First-principles data

HSE06 gives tetragonal Pt2NCl (space group P-4m2) (biaxially strained by -0.8% in the (001) plane) a theoretical band gap of 0.00 eV. PBEsol predicts that tetragonal Cs3BrI2 (space group P4/mmm) ((001) in-plane biaxial strain of +1.5%, no out-of-plane cell relaxation) has a mean distance to the nearest neighbour of 3.850 Å, a shortest distance from Br to its first shell of neighbours of 3.792 Å and a longest distance from Br to its first shell of neighbours of 3.792 Å. AM05 gives tetragonal ordered Zr0.5Ti0.5O2 (space group I-4m2) ((001) in-plane biaxial strain of +4.5%, no out-of-plane cell relaxation) a theoretical band gap of 2.02 eV. As measured, unstrained Zr0.5Ti0.5O2 (alloy, Pbcn) has a band gap of 3.65 eV (diffuse reflectance at room temperature). PBE gives orthorhombic PtNiSi2 (space group Pmc2_1) (remark: doubtful: the k-mesh, or the interpolation on it, may be too coarse) a density of states at the Fermi level of 0.248 states/eV per atom. r2SCAN gives tetragonal KBa4Sb3O (space group I4/mcm) (biaxially strained by -1.5% in the (010) plane) a theoretical smallest direct gap of 1.321 eV. PBE gives monoclinic Na3AuH4O4 (space group Cm) a theoretical band gap of 0.20 eV. vdW-DF predicts that monoclinic In2AlPAs2 (space group Cm) has a theoretical band gap of 1.09 eV. PBEsol gives trigonal ScLuO3 (space group P3m1) (remark: without LO-TO splitting) a highest zone-center phonon of 550 cm-1. PBEsol predicts that rhombohedral SiZrO4 (space group R-3m) has a formation energy of -2.57 eV/atom. Experimentally, SiZrO4 (zircon, I41/amd) has a formation enthalpy of -2033.4 kJ/mol. PBEsol predicts that orthorhombic LiAlHf2O6 (space group Pmm2) has a formation energy of -2.96 eV/atom. PBE+D3 predicts that tetragonal ordered Cd0.5Zn0.5Se (space group P-4m2) has a volume of 25.3 Å³/atom. PBE predicts that tetragonal CsInHf2O6 (space group P4/mmm) (external pressure of 3 GPa) has a volume of 14.0 Å³/atom. HSE06@PBE gives orthorhombic ordered Sn0.25Si0.75C (space group Amm2) (ε_[100] = -0.8%, uniaxial) a theoretical band gap of 1.59 eV. SevenNet-0 (machine-learned potential) gives rhombohedral CuSbC2O6 (space group R-3) a volume of 11.2 Å³/atom. revTPSS gives rhombohedral BaHfSiCl (space group R3m) (remark: doubtful: it includes the strain energy of another functional's geometry) a formation energy of -0.73 eV/atom. WC gives cubic NiAl (space group P2_13) a theoretical band gap of 0.00 eV. In experiments on NiAl (CsCl structure, Pm-3m), the band gap is 0 eV (metallic, no gap). PBE predicts that zinc-blende GaAs (space group F-43m) (+1% uniaxial strain along [110]) (remark: without LO-TO splitting) has a highest zone-center phonon of 257 cm-1. In experiments on unstrained GaAs (F-43m), the highest zone-centre phonon is 267.5 cm⁻¹ (zone-centre TO phonon). PET-OMat-S+D3(BJ) (machine-learned potential) gives NbRuSb half-Heusler a bulk modulus of 188 GPa. PBEsol+U predicts that WTiO4 (space group I-4m2) (+2% biaxial strain in the (001) plane, other dimensions held) has a density of states within about 0.2 eV of the Fermi level of 0.396 states/eV per atom, an energy relative to the unstrained cell of 18.18 meV/atom and a mean in-plane stress, positive in tension of 12.91 GPa. PW91 gives zinc-blende GaP (biaxially strained by +1% in the (110) plane) a hole mass (harmonic mean over directions) of 0.183 m_e, an energy relative to the unstrained cell of 2.170 meV/atom and a mean in-plane stress, positive in tension of 1.682 GPa. Measurements on unstrained GaP (F-43m) find a hole mass of 0.5 m_e (298 K). revPBE gives orthorhombic MnFe3Ni3Co (space group Pmm2) a density of states within about 0.4 eV of the Fermi level of 1.137 states/eV per atom, a spin polarisation near the Fermi level of -36.33 % and a largest spin moment on one atom of 3.046 μB. r²SCAN+rVV10 predicts that trigonal SnSSe (space group P3m1) has an elastic constant C33 of 28.17 GPa, an elastic constant C44 of 8.31 GPa and a Poisson's ratio (Hill average) of 0.248. r2SCAN predicts that tetragonal BaCuRuAs2 (space group I-4m2) (biaxially strained by +0.5% in the (001) plane) has a volume of 21.4 Å³/atom. CHGNet 0.3.0 (machine-learned potential) predicts that orthorhombic SrZrO3 (space group Cmcm) ((001) in-plane biaxial strain of -2.25%, no out-of-plane cell relaxation) has an energy relative to the unstrained cell of 14.49 meV/atom and a mean in-plane stress, positive in tension of -7.434 GPa. PET-OMat-S (machine-learned potential) gives tetragonal BaSe3 (space group P-42_1m) (ε_[100] = -1.5%, uniaxial) an energy relative to the unstrained cell of 0.546 meV/atom and a uniaxial stress, positive in tension of -0.394 GPa. r2SCAN predicts that tetragonal YRu2P2 (space group I4/mmm) (+2% axial strain along [001] at fixed cross-section) has a mean distance to the nearest neighbour of 2.495 Å, a shortest distance from Ru to its first shell of neighbours of 2.341 Å and a longest distance from Ru to its first shell of neighbours of 2.341 Å. PBE gives GaAlN2 (space group P3m1) a volume of 11.2 Å³/atom. r2SCAN predicts that NiAs-type BaO (space group P6_3/mmc) (biaxially strained by +1% in the (0001) plane) (remark: without LO-TO splitting) has a highest zone-center phonon of 425 cm-1. When unstrained BaO (Fm-3m) is measured, the highest zone-centre phonon is 146 cm⁻¹ (infrared TO mode). HSE06@PBE gives a nanosheet of SnZrF6 (+1% in-plane biaxial strain) an electron affinity of 1.30 eV. PW91 predicts that TiTaC2 (space group P4/mmm) has a theoretical band gap of 0.00 eV. PBEsol gives trigonal NbSiC2 (space group P3m1) (biaxially strained by -0.8% in the (0001) plane) a density of states within about 0.2 eV of the Fermi level of 0.266 states/eV per atom. MACE-MPA-0 (machine-learned potential) predicts that tetragonal Ba2TiSnO6 (space group P4/mmm) (biaxially strained by -2% in the (110) plane) has an energy relative to the unstrained cell of 10.35 meV/atom and a mean in-plane stress, positive in tension of -6.277 GPa.